When Mg2RhIrO6 (R3) (double counting: following, bands: r2scan, kelvin: 600) is calculated with r2SCAN+DMFT at 600 K, paramagnetic, with an assumed rate for phonons (remark: with mostly assumed scattering), the resistivity at 600 K by DMFT is 191 μΩ cm and the Seebeck coefficient at 600 K by DMFT is 39 μV/K.

We ran DFT-r2SCAN on Ga2SbP (I-42d) and found that its lattice thermal conductivity in its best direction at 300 K by the Boltzmann equation in r2SCAN is 28.50 W/(m K).

We ran DFT-r2SCAN on Sr2Ga (Pnma) and found that its bulk modulus is 23 GPa.

When ZnGaAlS4 (I-4) is calculated with DFT-r2SCAN, the shear modulus is 31 GPa and the Young's modulus is 78 GPa.

We ran r2SCAN+rVV10 on BP (R3m) and found that its volume is 12 Å³ per atom. Measurements on BP (F-43m) find a volume of 11.77 Å³/atom (diffraction).

When AgInS2 (Pna2_1) is calculated with DFT-r2SCAN, the volume is 25 Å³ per atom. In the lab, it shows a volume of 24.22 Å³/atom (diffraction).

When Mg3N2 (R-3c) is calculated with DFT-HSE06, the computed band gap is 2.3 eV. Experiment gives Mg3N2 (anti-bixbyite, Ia-3) a band gap of 2.8 eV.

When Cu2HgTiTe4 (P-42m) (temperature: 600, bands: hse06, carriers: holes, doping: 19) is calculated with phonons at Γ and the response to a field (r2SCAN), the static permittivity, as AMSET was given it is 10.7 and the polar phonon's effective energy is 11 meV.